Simulation summary

1. TiCu$_{2}$Zn$_{4}$ in Cmmm, no. 65: r2SCAN average volume per atom 13.6 A^3/atom
2. K$_{2}$TiF$_{6}$ (potassium hexafluorotitanate(IV)) in Fm-3m, no. 225: r2SCAN average volume per atom 15.6 A^3/atom; vs experiment: K2TiF6 (P-3m1): volume = 14.63 Å³/atom (diffraction)